Simulation summary

compound	symmetry	method	remark	formation energy [eV atom⁻¹]	expt.
Ga3In2As3Sb2	Cm	PET-OMat-S (machine-learned potential)	-	-0.20	-
Sn6SiGe3	Imm2	PET-OMAD-S (machine-learned potential)	-	0.06	-
Zr3N	R-3c	r²SCAN+D3(BJ)-ATM	-	-1.06	-
SnCa2Se4	Pbam	DFT-LDA	doubtful: it includes the strain energy of another functional's geometry	-1.30	-
Bi3Se4	R-3m	PET-OMat-S (machine-learned potential)	doubtful: it includes the strain energy of another functional's geometry	-0.30	formation enthalpy -204.5 kJ/mol (powder, 298 K, EMF of concentration cells)
Sc8Si4TeSe3	R-3m	GGA-PBEsol	-	-1.15	-
SrTeO4	Pbcn	DFT-LDA	doubtful: it includes the strain energy of another functional's geometry	-2.16	-
SrGe2As2	R-3m	DFT-LDA	-	-0.45	-